How well do first-principles methods describe CH6F6N3P (R-3m)?

Volume
- calculated, r2SCAN+D3(BJ): 9.016 Å³/atom
- calculated, rVV10: 9.2 Å³/atom
- calculated, HSE06+D3: 9.274 Å³/atom
- calculated, r2SCAN+rVV10: 8.85 Å³/atom
- calculated, r2SCAN+D4: 9.062 Å³/atom
- experiment: 9.95 Å³/atom (diffraction)

Lattice constant a
- calculated, HSE06+D3: 8.243 Å
- experiment: 8.294 Å (diffraction)

Lattice constant c
- calculated, HSE06+D3: 16.08 Å
- experiment: 17.031 Å (diffraction)